Simulation summary

[revPBE] NbMoO5 (I4mm, no. 107): ΔHf = -2.1 eV atom⁻¹
[r2SCAN] Zn8S5Se3 (P3m1, no. 156): volume per atom = 21 Å^3/atom
[SCAN] InGaAl2O6 (R3, no. 146) (remark: doubtful): directionally averaged hole effective mass (harmonic mean) = 1.701 m_0
[LDA] YSc2In2N5 (Imm2, no. 44), ε_biax = -1% in the (001) plane: conduction-band effective mass = 0.26 m_0
[LDA] Ag2AlSn (P-6m2, no. 187) (remark: doubtful): average DOS within approximately ±0.2 eV of the Fermi level = 0.293 states/eV per atom
[AM05] Na2NiO2 (I4/mmm, no. 139): volume per atom = 19 Å^3/atom; vs lab value: Na2NiO2 (Cmc21): volume 11.84 Å³/atom (diffraction)
[PBEsol] cubic perovskite cesium manganese fluoride (remark: not the ground state): ΔHf = -2.5 eV atom⁻¹
[PBEsol] HgBe4SSe4 (Imm2, no. 44): polycrystalline shear modulus in the Voigt-Reuss-Hill approximation = 41.34 GPa, Hill-averaged Young's modulus = 104.9 GPa, ν_VRH = 0.269, polycrystalline longitudinal elastic wave velocity vl = 4.962 km s⁻¹, speed of sound (shear waves, polycrystal) = 2.792 km s⁻¹
[SevenNet-l3i5 (machine-learned potential)] Mg2CdZnSe4 (P4/mmm, no. 123): polycrystalline shear modulus in the Voigt-Reuss-Hill approximation = 30.35 GPa, Hill-averaged Young's modulus = 78.90 GPa, C11 = 104.4 GPa, C12 = 47.51 GPa, C13 = 45.69 GPa, C33 = 105.3 GPa
[HSE03] SnSi5 (P21/m, no. 11), ε_biax = -2% in the (001) plane: calculated smallest valence-to-conduction band gap at the same k-point = 0.355 eV
[r2SCAN] Ca3SiS (P3m1, no. 156): conduction-band effective mass = 0.54 m_0
[PBEsol] In4AlPAs4 (Cm, no. 8), ε_biax = -1% in the (010) plane: volume per atom = 26 Å^3/atom
[PBEsol] WMoO6 (Pmm2, no. 25), under uniaxial strain of -0.75% in the [001] direction: cell length a = 3.769 Å, unit cell dimension b = 7.500 Å, unit-cell parameter c = 3.923 Å, ρ_calc = 5.627 g/cm³, avg. NN distance rNN = 1.819 Å, shortest center-to-vertex distance in the W coordination polyhedron = 1.770 Å
[PBEsol] ferroelectric sodium nitrite, ε_biax = -2.4% in the (100) plane: strain energy per atom = 3.764 meV per atom, mean in-plane normal stress in the tension-positive convention = -1.659 GPa
[GFN1-xTB (tight binding)] vanadium nitride (P63/mmc, no. 194), ε_biax = -2% in the (0001) plane: softest optical mode frequency at q = 0 (negative if unstable) = 131.3 cm⁻¹
[PET-OMat-S (machine-learned potential)] Pt2PdSi (P21/m): ΔHf = -0.4 eV atom⁻¹